DFT results

We ran DFT (PBE) on tetragonal Sn2YCsO6 (I-42m, No. 121) and found that its volume is 14.3 Å³/atom. When orthorhombic VTi2WS8 (Cmm2, No. 35) (+3.6% biaxial strain in the (001) plane) is calculated with DFT (PBEsol), the volume is 19.0 Å³/atom. When LaNi2Ge2 (I4/mmm) is calculated with DFT (PBE), the volume is 17.6 Å³/atom. We ran MACE-MPA-0 (machine-learned potential) on antifluorite K2O (Fm-3m) and found that its volume is 23.0 Å³/atom. In experiments on it, the volume is 22.22 Å³/atom (diffraction). When HfTiO4 (P21) is calculated with r2SCAN meta-GGA, the volume is 10.5 Å³/atom. We ran rev-vdW-DF2 on hexagonal Pb2CGe (P-6m2, No. 187) and found that its volume is 26.2 Å³/atom. We ran DFT (PBEsol) on monoclinic Ge11C3 (Cm, No. 8) and found that its volume is 17.5 Å³/atom. When SnReS2Te2 (P-6m2) is calculated with PBE+D3(BJ), the volume is 22.8 Å³/atom. We ran DFT (PBEsol) on cubic dirubidium hexafluoromanganate (+0.8% biaxial strain in the (111) plane) and found that its volume is 17.0 Å³/atom. Measurements on unstrained Rb2MnF6 (Fm-3m) find a volume of 16.64 Å³/atom (diffraction). When In3AlN4 (Pm) is calculated with GFN1-xTB (tight binding), the volume is 16.0 Å³/atom. When rhombohedral BiBa2SbO6 is calculated with MACE-MPA-0 (machine-learned potential), the volume is 16.3 Å³/atom. In experiments on it, the volume is 15.66 Å³/atom (diffraction). We ran r2SCAN meta-GGA on monoclinic W3Zr4N7 (C2/m, No. 12) and found that its volume is 11.4 Å³/atom. We ran optB88-vdW on AuCu3-type YIn3 (Pm-3m) and found that its volume is 25.0 Å³/atom. Experimentally, it has a volume of 24.33 Å³/atom (diffraction). When hexagonal mercuric sulfide (P6_3mc, No. 186) is calculated with DFT (PBEsol), the volume is 25.6 Å³/atom. As measured, HgS (F-43m) has a volume of 25.05 Å³/atom (diffraction). When orthorhombic zirconium monosilicide (Cmmm, No. 65) is calculated with DFT (PBEsol), the volume is 17.5 Å³/atom. Experimentally, ZrSi (Cmcm) has a volume of 17.49 Å³/atom (diffraction). When tetragonal ordered YSc0.5Ga0.5N2 (P4mm, No. 99) is calculated with PET-OMAD-S (machine-learned potential), the volume is 12.6 Å³/atom.